Simulation summary

Formula & Space group & Theory & Result & experiment \\
\hline
Cd$_{4}$HgS$_{6}$Zn & P3m1 & Stillinger-Weber (force field) & lowest Γ-point phonon frequency excluding acoustic modes (imaginary reported as negative) 37.57 cm-1 & - \\
molybdenum disilicide (MoSi$_{2}$) & Pnma & DFT (PBEsol) & mean atomic volume 14.0 Å³/atom & MoSi2 (I4/mmm): volume 13.42 Å³/atom (diffraction) \\